LDA+U run on HgMg5O6 [#187] finished: volume = 12.0 Å³/atom
r²SCAN run on LiHgI3 [C2/m] finished: volume = 36.4 Å³/atom
PET-MAD-S 1.6 (machine-learned potential) run on Sn2SrS3 [#164] finished: volume = 25.8 Å³/atom
DFT-LDA run on TaGeAs [P3212] finished: volume = 15.9 Å³/atom
PET-OMAD-S (machine-learned potential) run on Al6N4PAs [P3m1] finished: volume = 13.4 Å³/atom
GGA-PBEsol run on PtNaCsH2 [#160] finished: volume = 26.6 Å³/atom
HISS run on BiSbNb2O8 [#8] finished: volume = 13.8 Å³/atom
BEEF-vdW run on CuHg4 [#139] (remark: doubtful: it relaxed to a cell whose proportions differ from the given one's by over 8%) finished: volume = 25.8 Å³/atom
GGA-PBEsol run on BaCaMgTe3 [Cmcm], +1.5% biaxial strain in the (100) plane finished: volume = 33.8 Å³/atom
PET-MAD-S 1.6 (machine-learned potential) run on FeSi [#221], +2% equibiaxial strain in (111) finished: volume = 10.4 Å³/atom
PET-OMat-S (machine-learned potential) run on NbWC2 [#160] finished: volume = 11.1 Å³/atom
TM run on CsCl-type AlRh finished: volume = 13.2 Å³/atom
vdW-DF3-opt2 run on InS [#42] finished: volume = 26.7 Å³/atom [lab value: InS (Pnnm): volume = 23.29 Å³/atom (diffraction)]
GGA-PBEsol run on AlNb3CN [#164] finished: volume = 13.0 Å³/atom
r²SCAN run on TlSbTeO6 [#149], -2% equibiaxial strain in (0001) finished: volume = 16.4 Å³/atom
r²SCAN run on CdZn3Se4 [R3m] finished: volume = 24.2 Å³/atom
SevenNet-0 (machine-learned potential) run on AgAuZr2 [#99] finished: volume = 20.3 Å³/atom
GGA-PBEsol run on Al3Ga2InSb6 [#25] finished: volume = 29.8 Å³/atom
HSE run on Mo2N [#166], at p = 8 GPa finished: volume = 11.5 Å³/atom [lab value: Mo2N (I41/amd) at ambient pressure: volume = 11.76 Å³/atom (diffraction)]
MS-B86bl run on MnV2 [#139], -1.5% equibiaxial strain in (110) finished: volume = 12.0 Å³/atom
vdW-DF3-opt2 run on PbAuCsTe2 [#67] finished: volume = 38.7 Å³/atom
DFT-LDA run on PbSnO3 [R-3], at 3 GPa finished: volume = 14.8 Å³/atom [lab value: PbSnO3 (Fd-3m) at ambient pressure: volume = 15.39 Å³/atom (diffraction)]
PET-OMat-S (machine-learned potential) run on Mg2SSe [I-42d] finished: volume = 25.0 Å³/atom
HISS+SOC run on Hg3CdRh2 [#65], uniaxial [010] strain of +1.5% finished: volume = 17.7 Å³/atom